C6H4ClIO (P21/c): calculated and measured properties

Volume. Calculations give 13.47 Å³/atom with r²SCAN+rVV10. Measurements give 14.06 Å³/atom (200 K, diffraction), 14.23 Å³/atom (296 K, diffraction) and 13.91 Å³/atom (150 K, diffraction).